Simulation summary

Formula; Space group; Case; expt.; Theory; Volume [Å³/atom]
ilmenite-type ZnSiO₃; R3̄; (101̄0)-plane biaxial strain: +1%; unstrained ZnSiO3 (C2/c): volume 11.05 Å³/atom (diffraction); PET-MAD-S 1.6 (machine-learned potential); 9.1
cubic InPt₂; Fm3̄m; under an applied pressure of 15 GPa; -; HSE; 17.8